First-principles data

We ran GGA-PBEsol on monoclinic Cd4S3Se (Pm) (remark: doubtful) and found that its low-frequency dielectric constant is 10.1.
When cubic Cs2MoNaF6 (Fm-3m) is calculated with GGA-PBE, the V/N is 18.2 A^3/atom.
Measurements on unstrained Ba2ZrTiO6 (alloy, Pm-3m) find a band gap of 3.3 eV (diffuse reflectance). When Ba2ZrTiO6 (P4/mmm) (+3% uniaxial strain along [110], other dimensions held) is calculated with PBE0, the calculated E_gap is 3.88 eV.
Experimentally, unstrained BaNbO3 (Pm-3m) has a volume of 13.18 Å³/atom (diffraction). When cubic perovskite BaNbO3 (Pm-3m) (+0.75% uniaxial strain parallel to [110]) is calculated with GGA-PBE, the V/N is 14.0 A^3/atom.